{"compound": "TaNbN2", "space_group": "C2, No. 5", "system": "uniaxially strained by -3.6% along [100]", "method": "DFT-LDA", "calculated minimum vertical band gap [eV]": 0.253}
{"compound": "Al3PAs2", "space_group": "P3m1", "method": "DFT (PBE)", "direction-averaged hole mass mh (harmonic mean) [m_0]": 0.267, "G_Hill [GPa]": 42.15, "aggregate Young's modulus Y (VRH) [GPa]": 105.8, "stiffness matrix element C11 [GPa]": 136.1, "stiffness matrix element C12 [GPa]": 44.32}
{"compound": "w-BN", "method": "GFN1-xTB (tight binding)", "remark": "doubtful", "average electron effective mass [m_0]": 1.34}
{"compound": "TlTaS3", "space_group": "Pnma", "system": "+1.5% uniaxial strain along [100]", "expt.": "unstrained TlTaS3 (Pnma): optical gap 0.78 eV (at an unstated temperature)", "method": "PBE0@PBE", "calculated minimum vertical band gap [eV]": 1.987}
{"compound": "MgCu4Sn", "space_group": "F-43m", "system": "+0.75% uniaxial strain along [110]", "method": "DFT (PBE)", "remark": "doubtful", "density of states within about 0.2 eV of the Fermi energy [states/eV per atom]": 0.152}
{"compound": "inverse perovskite Ba3PbO", "method": "revPBE", "remark": "doubtful", "G_Hill [GPa]": 23.33, "aggregate Young's modulus Y (VRH) [GPa]": 56.26, "stiffness matrix element C11 [GPa]": 58.25, "stiffness matrix element C12 [GPa]": 18.66, "stiffness matrix element C44 [GPa]": 26.04, "Hill-averaged Poisson ratio": 0.206}
{"compound": "WRu2N3", "space_group": "P-6m2, No. 187", "method": "DFT (PBEsol)", "density of states within about 0.2 eV of the Fermi energy [states/eV per atom]": 0.716}
{"compound": "HfZrN2", "space_group": "P4/mmm, No. 123", "method": "DFT (PBEsol)", "density of states within about 0.2 eV of the Fermi energy [states/eV per atom]": 0.310}